Computed values

We ran MACE-MPA-0 (machine-learned potential) on Na$_{2}$O$_{4}$PTl in I-42m and found that its volume is 15 Å³/atom. When Ga substituting for Si in YbOs2Si2 in I4/mmm (1 in 10) is calculated with r2SCAN, the substitution energy is 1.2 eV. When Au$_{2}$Y$_{3}$Zn in P4/mmm is calculated with HSE06 (remark: doubtful: it includes the strain energy of another functional's geometry), the formation energy is -0.7 eV/atom. When Nb$_{2}$Te$_{3}$(100) surface in C2/m (12.4 Å thick film) is calculated with optB88-vdW, the work function is 4.7 eV. When Cr$_{3}$InMg$_{2}$S$_{8}$ in R-3m is calculated with PBEsol+DMFT (remark: not the ground state), the largest lasting moment of a d shell in the paramagnet is 3.140 μB and the largest instantaneous moment of a d shell is 3.340 μB. When a (001) film of HfSiTa (ca. 7 Å thick, in the ordered crystal's own setting, outermost Hf sites occupied by Zr) is calculated with HSE06, the computed band gap is 0.0 eV. We ran WC on AuCuPtTi in I-4m2 (remark: doubtful: it includes the strain energy of another functional's geometry) and found that its formation energy is -0.5 eV/atom. We ran WC on Ga substituting for In (7-fold site) in Sr3Au2In7 in C2/m (1 in 21) (remark: doubtful: it includes the strain energy of another functional's geometry) and found that its substitution energy is -0.1 eV. We ran TM on LaPd in P2$_{1}$/m and found that its density of states within about 0.4 eV of the Fermi level is 0.802 states/eV per atom. We ran PET-OMat-S (machine-learned potential) on a rhodium substitutional on cobalt ($\mathrm{Rh_{Co}}$) in XA-type CoGaMn$_{2}$ (1/8 substitution) and found that its substitution energy is -0.4 eV. When a titanium substitutional on vanadium ($\mathrm{Ti_{V}}$) in scheelite-type LuO$_{4}$V in I4$_{1}$/a (1/4 substitution) is calculated with HSE06 (remark: doubtful: a hybrid seldom loses a moment, so this one has probably kept a false state from its start), the computed widest gap near the Fermi level is 3.866 eV, the computed gap between filled and empty levels is 0.000 eV, the net spin moment of the cell is 0.000 μB and the largest spin moment on one atom is 0.000 μB. Experimentally, LuO4V (I41/amd) has an optical gap of 3.76 eV (at an unstated temperature, by optical absorption, on a single crystal). We ran BLYP on AgIn$_{4}$Y$_{5}$(101) surface in P4/mmm (10.5 Å thick film) (remark: doubtful: it includes the strain energy of another functional's geometry) and found that its surface energy is 0.9 J/m2. When a neutral Cs vacancy in CsH6AsC2Se2 in C2/c (48-atom cell, from the pure elements) is calculated with r2SCAN, the formation energy is 4.3 eV. We ran r2SCAN on RhTiZn in P-3m1 and found that its density of states within about 0.2 eV of the Fermi level is 0.513 states/eV per atom. We ran PBEsol on a gallium substitutional on zinc ($\mathrm{Ga_{Zn}}$) in Ag$_{5}$Ca$_{2}$Zn$_{2}$ in P4/mmm (1/8 substitution) and found that its density of states within about 0.4 eV of the Fermi level is 0.384 states/eV per atom. We ran TM on a neutral silver-on-indium antisite defect ($\mathrm{Ag_{In}}$) in AgInMg$_{3}$ in Pm-3m (pure-element reservoirs, 30-atom supercell) (remark: doubtful: it includes the strain energy of another functional's geometry) and found that its formation energy is -0.1 eV. When a neutral platinum-on-magnesium antisite defect ($\mathrm{Pt_{Mg}}$) in MgPt$_{2}$Si$_{2}$ in C2/m (simulation box of 30 atoms) is calculated with HSE03, the density of states within about 0.4 eV of the Fermi level is 0.253 states/eV per atom. We ran mBEEF on Ti5In4 in I4/mmm and found that its computed band gap is 0.0 eV. When AgCuSn(110) surface in F-43m (6.4 Å thick film) is calculated with HSE06 (remark: doubtful), the density of states within about 0.2 eV of the Fermi level is 0.380 states/eV per atom. When a magnesium substitutional on silicon ($\mathrm{Mg_{Si}}$) (site 1 of 2) in α-N$_{4}$Si$_{3}$ in P31c (1/12 substitution) is calculated with HSE06, the computed widest gap near the Fermi level is 4.428 eV, the computed gap between filled and empty levels is 1.127 eV, the net spin moment of the cell is 2 μB and the largest spin moment on one atom is 0.581 μB. As measured, undoped N4Si3 (P31c) has an optical gap of 5.6 eV (powder, diffuse reflectance edge). When Ge substituting for In (next to 1 N) in In3AlN2As2 in Cm (1 in 12) is calculated with r2SCAN, the density of states within about 0.4 eV of the Fermi level is 0.100 states/eV per atom. We ran r2SCAN on a phosphorus substitutional on nitrogen ($\mathrm{P_{N}}$) in K$_{2}$N$_{6}$NiO$_{12}$Pb in Fm-3 (1/12 substitution) and found that its net spin moment of the cell is 4 μB and its largest spin moment on one atom is 1.520 μB. We ran PBEsol+SOC on a neutral tellurium vacancy ($\mathrm{V_{Te}}$) in O$_{3}$Te in P6$_{3}$22 (simulation box of 48 atoms) and found that its net spin moment of the cell is 5.999 μB, its largest spin moment on one atom is 0.701 μB and its largest orbital moment on one atom, in size is 0.006 μB. When a cadmium substitutional on zinc ($\mathrm{Cd_{Zn}}$) (site 1 of 2) in MgRh$_{4}$TiZn$_{2}$ in P4/mmm (1/8 substitution) is calculated with WC (remark: doubtful: it includes the strain energy of another functional's geometry), the substitution energy is 1.1 eV.